{"formula": "AlAs3Ga2", "sg": "I-4m2", "xc": "DFT-PBEsol", "remark": "without LO-TO splitting", "top optical phonon [cm-1]": 373}
{"formula": "AlAs2B", "sg": "P-4m2", "xc": "DFT-PBEsol", "remark": "without LO-TO splitting", "top optical phonon [cm-1]": 606}
{"formula": "Hf2TiC2N", "sg": "P-3m1", "xc": "PET-OMAD-S (machine-learned potential)", "remark": "without LO-TO splitting", "top optical phonon [cm-1]": 661}
{"formula": "MoP", "sg": "P-6m2", "xc": "DFT-PBEsol", "remark": "without LO-TO splitting", "top optical phonon [cm-1]": 411, "measured": "highest zone-centre phonon = 409 cm⁻¹ (single crystal, Raman at room temperature)"}
{"formula": "antiperovskite CInTi3", "sg": "Pm-3m", "xc": "DFT-PBEsol", "remark": "without LO-TO splitting", "top optical phonon [cm-1]": 662}
{"formula": "CuZnN", "sg": "F-43m", "xc": "MACE-MPA-0 (machine-learned potential)", "remark": "without LO-TO splitting", "top optical phonon [cm-1]": 170}
{"formula": "chalcopyrite CuGaTe2", "sg": "I-42d", "xc": "DFT-PBEsol", "remark": "without LO-TO splitting", "top optical phonon [cm-1]": 205}
{"formula": "CNNb4Ru2", "sg": "P-3m1", "xc": "DFT-PBEsol", "remark": "without LO-TO splitting", "top optical phonon [cm-1]": 649}
{"formula": "Cl6Li2Pt", "sg": "Fm-3m", "xc": "DFT-PBEsol", "remark": "without LO-TO splitting", "top optical phonon [cm-1]": 366}
{"formula": "CaCuO2", "sg": "P4/mmm", "case": "at 10 GPa", "xc": "DFT-r2SCAN", "remark": "without LO-TO splitting", "top optical phonon [cm-1]": 658, "measured": "CaCuO2 (infinite-layer, P4/mmm): highest zone-centre phonon = 573 cm⁻¹ (film, 300 K, infrared reflectivity)"}
{"formula": "B2 AgCd", "xc": "DFT-r2SCAN", "remark": "without LO-TO splitting", "top optical phonon [cm-1]": 130}
{"formula": "Rb2PtSi2", "sg": "P-3m1", "xc": "DFT-PBEsol", "remark": "without LO-TO splitting", "top optical phonon [cm-1]": 662}
{"formula": "N2SrZn2", "sg": "P-3m1", "xc": "PET-OMAD-S (machine-learned potential)", "remark": "without LO-TO splitting", "top optical phonon [cm-1]": 463}
{"formula": "IrRu2", "sg": "P-3m1", "xc": "DFT-PBEsol", "remark": "without LO-TO splitting", "top optical phonon [cm-1]": 248}
{"formula": "SiTc", "sg": "P213", "xc": "DFT-PBEsol", "remark": "without LO-TO splitting", "top optical phonon [cm-1]": 439}
{"formula": "rock-salt NbC", "sg": "Fm-3m", "case": "at 5 GPa", "xc": "DFT-PBEsol", "remark": "without LO-TO splitting", "top optical phonon [cm-1]": 558, "measured": "NbC (Fm-3m) at ambient pressure: zone-centre TO phonon = 17 THz, or 567 cm⁻¹ (zone-centre optical mode, TO and LO not distinguished)"}
{"formula": "Be", "sg": "P63/mmc", "case": "at 5 GPa", "xc": "PBE+D3", "remark": "without LO-TO splitting", "top optical phonon [cm-1]": 763}
{"formula": "AuCu3-type LuPd3", "xc": "DFT (LDA)", "remark": "without LO-TO splitting", "top optical phonon [cm-1]": 190}
{"formula": "TaTi2W", "sg": "Fm-3m", "xc": "DFT-r2SCAN", "remark": "without LO-TO splitting", "top optical phonon [cm-1]": 221}
{"formula": "AsB4PSb2", "sg": "I-42m", "xc": "PET-OMat-S+D3(BJ) (machine-learned potential)", "remark": "without LO-TO splitting", "top optical phonon [cm-1]": 710}
{"formula": "KLuS2", "sg": "R-3m", "xc": "DFT-PBEsol", "remark": "without LO-TO splitting", "top optical phonon [cm-1]": 281, "measured": "highest zone-centre phonon = 287 cm⁻¹ (single crystal, 300 K, Raman)"}
{"formula": "Al2CuTi", "sg": "P4/mmm", "xc": "DFT-PBEsol", "remark": "without LO-TO splitting", "top optical phonon [cm-1]": 297}
{"formula": "wurtzite TeZn", "case": "at 4.5 GPa", "xc": "DFT-PBEsol", "remark": "without LO-TO splitting", "top optical phonon [cm-1]": 206, "measured": "TeZn (zinc blende, F-43m) at ambient pressure: highest zone-centre phonon = 177 cm⁻¹ (single crystal, 300 K, off-resonance Raman)"}
{"formula": "AlNbNiRu", "sg": "P4mm", "xc": "DFT-PBEsol", "remark": "without LO-TO splitting", "top optical phonon [cm-1]": 329}
{"formula": "rock-salt SSr", "sg": "Fm-3m", "case": "at 4 GPa", "xc": "DFT-PBE", "remark": "without LO-TO splitting", "top optical phonon [cm-1]": 201, "measured": "SSr (Fm-3m) at ambient pressure: zone-centre TO phonon = 185 cm⁻¹"}
{"formula": "normal spinel Mg2SnO4", "sg": "Fd-3m", "xc": "DFT-PBEsol", "remark": "without LO-TO splitting", "top optical phonon [cm-1]": 699}
{"formula": "NiW3", "sg": "Pm-3m", "xc": "DFT-r2SCAN", "remark": "without LO-TO splitting", "top optical phonon [cm-1]": 228}
{"formula": "half-Heusler NiSbSc", "xc": "DFT-PBEsol", "remark": "without LO-TO splitting", "top optical phonon [cm-1]": 247}
{"formula": "Al2NiRh", "sg": "P4/mmm", "xc": "DFT-PBEsol", "remark": "without LO-TO splitting", "top optical phonon [cm-1]": 360}
{"formula": "rock-salt ZrB", "sg": "Fm-3m", "xc": "DFT (LDA)", "remark": "without LO-TO splitting", "top optical phonon [cm-1]": 450}
{"formula": "Al2Ti3W3", "sg": "R32", "xc": "DFT-r2SCAN", "remark": "without LO-TO splitting", "top optical phonon [cm-1]": 341}
{"formula": "Au2InSc", "sg": "Fm-3m", "xc": "PET-OMAD-S (machine-learned potential)", "remark": "without LO-TO splitting", "top optical phonon [cm-1]": 180}